Computed values

With HSE06, we obtain for cubic magnesium nickel oxide (Mg₃NiO₄) in No. 221 a HSE06 birefringence at 248 nm of 0.000 and a HSE06 refractive index at 248 nm of 2.07.
Calculations on Li2B2S5 in C2/c with Meep, on r2SCAN+rVV10 with the gap of HSE06 yield a wire-grid polarization extinction ratio (PER) at 193 nm of 36.0 dB and a wire-grid pass-axis transmission (193 nm) of 12 %.
Calculations on hexagonal Li-Ca-Sn compound LiCaSn in No. 187 with r2SCAN yield an incompressibility of 35 GPa.
Calculations on orthorhombic cesium telluride (Cs₂Te₂) in No. 55 (gap: HSE06, wavelength: 589, thickness: 500) with r2SCAN with independent particles and HSE06's gap yield a polarization anisotropy of the absorption onset of 0.15 eV, an optical absorption coefficient α at 589 nm of 0.04 per μm, a photovoltaic efficiency limit for an absorber thickness of 500 nm of 13.5 % and an electronic contribution to the relative permittivity at the independent-particle level of 5.09.
With r2SCAN+rVV10, we obtain for Y6IrSe5 in C2/m a magnetic moment per atom of 0.00 μB per atom.
With r2SCAN for the defects, against the other code's G0W0 band edges, we obtain for cristobalite-like boron phosphate a p-type pinning level above the G0W0 valence band edge of 2.62 eV and an n-type doping limit below the G0W0 CBM of 2.80 eV.
With r2SCAN+rVV10, we obtain for the (116) surface of chalcopyrite cadmium germanium arsenide a surface energy γ of 0.75 J m-2.
Calculations on the (100) surface of cubic thallium protactinium oxide (TlPaO₃) in No. 221 with PBEsol yield a VBM depth below vacuum of 5.35 eV.
With an independent-particle absorption spectrum (r2SCAN, shifted to HSE06's gap), we obtain for cryptomelane KMn₆O₁₂ in No. 87 an independent-particle birefringence Δn in the long-wavelength limit of 0.423, a zero-frequency IPA refractive index n(0) of 2.68, an electronic contribution to the relative permittivity at the independent-particle level of 7.17, a photovoltaic efficiency limit for an absorber thickness of 100 nm of 26.3 % and a calculated optical absorption edge minus bandgap of 0.07 eV.
With r2SCAN, we obtain for HfTiN2 in P63/mmc a formation energy of -1.88 eV atom⁻¹.
Calculations on ZrVO4 in P2/c with Boltzmann equation in r2SCAN yield a coherence fraction κ_C/(κ_P + κ_C) at 300 K from r2SCAN BTE calculations of 5.76 % and a mean ratio of phonon line width to phonon frequency at 300 K (DFT-BTE, r2SCAN) of 1.79 %.
Calculations on ZrGa4C4 in P-3m1 with r2SCAN yield a modulus of rigidity of 117 GPa and an E-modulus of 284 GPa.
With HSE06+D3, we obtain for rhombohedral GaTe (gallium telluride) in No. 166 a calculated smallest direct gap of 1.22 eV, a calculated density of 5.69 g/cm³ and a decomposition energy ΔE_d (compound minus competing phases) of 9 meV per atom. As measured, GaTe (P63/mmc) has a smallest direct gap of 1.45 eV (film, optical transmission). As measured, GaTe (monoclinic, C2/m) has a density of 5.44 g/cm³.
With strained cells' levels (r2SCAN, without spin-orbit coupling), we obtain for monoclinic Na₂GeSe₃ in No. 14 a deformation potential E_def of the valence band of 0.5 eV.
With r2SCAN, we obtain for the (202̄1) surface of Ta₂GaC MAX phase a surface energy γ of 2.23 J m-2.
With HSE06, on the structure from r2SCAN, we obtain for rhombohedral barium lutetium oxide (Ba₃Lu₄O₉) in No. 146 a high-frequency dielectric constant (HSE06) of 3.76.
With r2SCAN+rVV10, we obtain for tetragonal cesium lithium zinc sulfide (CsLiZnS₂) in No. 119 an average volume per atom of 22.6 Å3/atom.
With HSE06, we obtain for orthorhombic ScAsO₃ in No. 62 (temperature: 300) a lattice thermal conductivity along the c axis at 300 K (BTE, HSE06) of 5.63 W m⁻¹ K⁻¹.
Calculations on the (001) surface of BaH(OH) in P4/nmm with r2SCAN yield a surface energy γ of 0.46 J m-2.
Calculations on zinc-blende magnesium telluride (temperature: 300, mass of: Mg, mass: 40.0) with Boltzmann equation in r2SCAN, with Mg's mass set to 40 yield a directionally averaged κ_L at 300 K from the r2SCAN phonon BTE with one element's mass altered of 14.38 W m⁻¹ K⁻¹, a r2SCAN Boltzmann-transport lattice thermal conductivity κ_l along the best-conducting direction at 300 K after mass substitution on one element of 14.38 W m⁻¹ K⁻¹, a lattice thermal conductivity along the least conductive direction at 300 K (BTE, r2SCAN, one element's atomic mass modified) of 14.38 W m⁻¹ K⁻¹, a κ_lat anisotropy ratio (max/min) at 300 K from the r2SCAN phonon BTE with mass substitution on a single element of 1.00, a mean phonon thermal conductivity of the isotopically pure crystal at 300 K from the Boltzmann transport equation in r2SCAN, with the mass of one element altered of 15.23 W m⁻¹ K⁻¹ and a mean relative phonon linewidth at 300 K (BTE, r2SCAN, one element's mass changed) of 0.74 %.
Calculations on rhombohedral CoTe₆O₁₃ in No. 148 with r2SCAN+U yield a modulus of rigidity of 32 GPa and an E-modulus of 79 GPa.
With r2SCAN+rVV10, we obtain for the (530) surface of orthorhombic palladium silver sulfide (PdAg₂S) in No. 63 a WF of 4.43 eV.
With r2SCAN+rVV10, we obtain for trigonal rubidium barium oxide (Rb₂BaO₂) in No. 164 an incompressibility of 23 GPa.
With phonons alone in r2SCAN, at 300 K, we obtain for tetragonal lutetium copper arsenide (LuCuAs₂) in No. 129 a mean free path of conduction electrons at 300 K with the r2SCAN meta-GGA of 10.5 nm.
Calculations on the (001) surface of orthorhombic Sr-Zn compound Sr₃Zn₄ in No. 71 with r2SCAN yield a surface energy γ of 0.36 J m-2.
Calculations on FeAl in P4/mmm with Meep, on r2SCAN yield a wire-grid extinction ratio (ER) at λ = 248 nm of 33.4 dB and a wire-grid polarizer transmittance at 248 nm of 44 %.
With r2SCAN+U, we obtain for quadruple perovskite NdCu₃Fe₄O₁₂ a lowest optical phonon frequency of 109 cm⁻¹.
Calculations on orthorhombic PtSiSb in No. 61 with HSE06+D3 yield a magnetic moment per atom of 0.00 μB per atom.
Calculations on tetragonal NaYMo₂O₈ (sodium yttrium molybdate) in No. 82 with r2SCAN+rVV10 yield a formation energy of -2.66 eV atom⁻¹.
Calculations on stannite-type copper zinc germanium sulfide with r2SCANh yield a magnetic moment per atom of 0.00 μB per atom.
With HSE06, we obtain for orthorhombic gadolinium tin selenide (Gd₂SnSe₅) in No. 55 a calculated smallest direct gap of 0.17 eV.
With r2SCAN, we obtain for the (010) surface of orthorhombic Ba₄InSbO₈ in No. 65 a surface energy γ of 0.57 J m-2.